Calculated properties

Compound  Symmetry  Case  Method  Result  measured
β-quartz SiO2  -  +1.5% (0001) biaxial strain, out-of-plane dimension fixed  non-SCC DFTB (tight binding)  elastic strain energy 5.485 meV/atom; mean in-plane stress σ∥ (positive = tensile) 4.405 GPa  -
InGe  P63/mmc  -  vdW-DF-cx  D(E) averaged from about 0.2 eV below to about 0.2 eV above EF 0.469 states/eV per atom  -
Ti2GaAl  P4/mmm  +1.5% biaxial strain parallel to (001)  r2SCAN meta-GGA  D(E) averaged from about 0.2 eV below to about 0.2 eV above EF 0.738 states/eV per atom; elastic strain energy 3.790 meV/atom; mean in-plane stress σ∥ (positive = tensile) 2.810 GPa  -
Sr3Fe2O5  Immm  +0.5% biaxial strain parallel to (001)  MACE-MPA-0 (machine-learned potential)  volume 15.3 A^3/atom  -
tetragonal CaTiO3 perovskite  -  -  GGA-PBEsol  volume 11.1 A^3/atom  volume 11.76 Å³/atom (298 K, diffraction)
HfZr3N4  P4/mmm  -1.2% biaxial strain in the (001) plane  RPBE  electronic DOS g(EF) 0.300 states/eV per atom  -
PbSrZrSnO6  F-43m  -  rVV10  wavenumber of the lowest-lying optical phonon at the Brillouin zone centre (negative if imaginary) -166.5 cm^-1  -
CsNi3Sn3  Pmmn  -  GGA-PBE  volume 21.1 A^3/atom  -
BiSb3Se6  R3m  -  PET-OMat-S+D3(BJ) (machine-learned potential)  E_form -0.31 eV per atom  -
Ga2AlAs2Sb  Imm2  -0.75% uniaxial strain along [100]  HSE06@PBE  computed electronic band gap 1.09 eV  -
Ti2SnO6  C222  -  GGA-PBE  volume 21.4 A^3/atom  -
Ga4PAs3  Cm  -  rSCAN  E_form -0.47 eV per atom  -